{"formula": "Sn₂TiSiO₆", "sg": "R3, #146", "xc": "SCAN+rVV10", "remark": "doubtful: it includes the strain energy of another functional's geometry", "energy of formation [eV/atom]": -2.48}
{"formula": "Zr-Mo-Pd compound Zr₄MoPd", "sg": "P4/mmm, #123", "xc": "vdW-DF3-opt1", "remark": "doubtful: it includes the strain energy of another functional's geometry", "energy of formation [eV/atom]": -0.25}
{"formula": "PbGe₈Si₃", "sg": "P3m1, #156", "case": "1 GPa", "xc": "GFN1-xTB (tight binding)", "lowest optical phonon at the zone centre (negative if imaginary) [cm⁻¹]": 16.98}
{"formula": "Ag-Al compound Ag₅Al", "sg": "P4/mmm, #123", "xc": "HISS", "density of states within about 0.2 eV of the Fermi level [states/eV per atom]": 0.236}
{"formula": "Zr-Zn-Ga compound ZrZnGa₂", "sg": "P4/mmm, #123", "case": "1.5 GPa", "xc": "HSE", "calculated band gap [eV]": 0.00}
{"formula": "IrSbTe", "sg": "Pca2₁, #29", "xc": "PET-MAD-S 1.6 (machine-learned potential)", "shear modulus (Hill average) [GPa]": 72.10, "Young's modulus (Hill average) [GPa]": 177.7, "Poisson's ratio (Hill average)": 0.233, "longitudinal speed of sound in a polycrystal [km/s]": 4.367, "transverse speed of sound in a polycrystal [km/s]": 2.578, "elastic Debye temperature [K]": 301.1}
{"formula": "scandium sodium telluride (ScNaTe₂)", "sg": "R3m, #160", "case": "cell parameters taken from ScAgTe₂", "xc": "mBEEF", "calculated band gap [eV]": 1.55, "measured": "unstrained ScNaTe2 (R-3m): band gap = 1.2 eV (powder, optical absorption)"}
{"formula": "B₄PAs₂Sb", "sg": "R3m, #160", "xc": "GFN1-xTB (tight binding)", "calculated smallest direct gap [eV]": 1.607}
{"formula": "lanthanum cobalt hydride (LaCoH₆)", "sg": "R3̄m, #166", "case": "(0001)-plane biaxial strain: -1%", "xc": "r²SCAN", "lowest optical phonon at the zone centre (negative if imaginary) [cm⁻¹]": 104.0, "mean electronic relative permittivity": 6.520, "long-wavelength refractive index (mean over directions)": 2.554, "birefringence (extraordinary less ordinary index)": 0.052}
{"formula": "calcium niobium oxide (Ca₅NbO₆)", "sg": "C2/m, #12", "case": "-1.2% uniaxial strain parallel to [100]", "xc": "HSE", "remark": "doubtful: this method may have relaxed the cell to another structure than the given one", "density of states within about 0.4 eV of the Fermi level [states/eV per atom]": 0.212}
{"formula": "NiAs-type AlAs", "sg": "P63/mmc", "xc": "r²SCAN", "volume [Å³/atom]": 18.1, "measured": "AlAs (F-43m): volume = 22.67 Å³/atom (diffraction)"}
{"formula": "ordered Sn₀.₅Ge₁.₅C", "sg": "P3m1, #156", "case": "5 GPa", "xc": "GGA-PBEsol", "density of states within about 0.2 eV of the Fermi level [states/eV per atom]": 0.182}
{"formula": "lanthanum lutetium oxide (LaLu₃O₆)", "sg": "Pmn2₁, #31", "xc": "r²SCAN", "static permittivity": 25.2}
{"formula": "InGa3Sb3As", "sg": "Pmm2", "case": "+1.5% uniaxial strain along [100]", "xc": "MACE-MPA-0 (machine-learned potential)", "energy relative to the unstrained cell [meV/atom]": 1.222, "uniaxial stress, positive in tension [GPa]": 0.876}
{"formula": "Re-Al-Pb compound ReAlPb", "sg": "P4/nmm, #129", "xc": "DFT-LDA", "density of states within about 0.2 eV of the Fermi level [states/eV per atom]": 0.643}
{"formula": "Zr-Au compound ZrAu₂", "sg": "I4/mmm, #139", "xc": "RPA@r2SCAN", "energy of formation [eV/atom]": -0.59}
{"formula": "Zr₃CN₂", "sg": "Immm, #71", "xc": "DFT-LDA", "remark": "doubtful: it includes the strain energy of another functional's geometry", "energy of formation [eV/atom]": -1.80}
{"formula": "cesium sodium lanthanum bromide (CsNa₂LaBr₆)", "sg": "R3, #146", "xc": "GGA-PBEsol", "lowest optical phonon at the zone centre (negative if imaginary) [cm⁻¹]": 32.48, "mean electronic relative permittivity": 3.054, "long-wavelength refractive index (mean over directions)": 1.748, "birefringence (extraordinary less ordinary index)": -0.007}
{"formula": "Ru-Cu-Al compound Ru₂CuAl₃", "sg": "P4/mmm, #123", "xc": "GGA-PBEsol", "bulk modulus [GPa]": 181}
{"formula": "MnNiP4", "sg": "P2/m", "xc": "GGA-PBEsol", "elastic Debye temperature [K]": 716.3}
{"formula": "Hf₂SnS₄Se₂", "sg": "Cm, #8", "xc": "DD-r2SCANH", "calculated band gap [eV]": 1.43}
{"formula": "calcium zinc oxide (Ca₂ZnO₃)", "sg": "Pnma, #62", "xc": "HSE", "remark": "without LO-TO splitting", "top optical phonon [cm-1]": 578}
{"formula": "T′-La₂CuO₄", "sg": "I4/mmm, #139", "case": "(001)-plane biaxial strain: -2%", "xc": "r²SCAN", "lattice constant a [Å]": 3.911, "lattice constant c [Å]": 12.80, "density [g/cm³]": 6.875, "mean distance to the nearest neighbour [Å]": 2.183, "shortest distance from Cu to its first shell of neighbours [Å]": 1.956, "longest distance from Cu to its first shell of neighbours [Å]": 1.956, "measured": "unstrained La2CuO4 (Cmce): density = 7.03 g/cm³ (single crystal, annealed in N2); unstrained La2CuO4 (tetragonal, I4/mmm): a = 3.81, c = 13.18 Å"}
{"formula": "osmium boride (OsB)", "sg": "Immm, #71", "xc": "HSE", "calculated band gap [eV]": 0.00}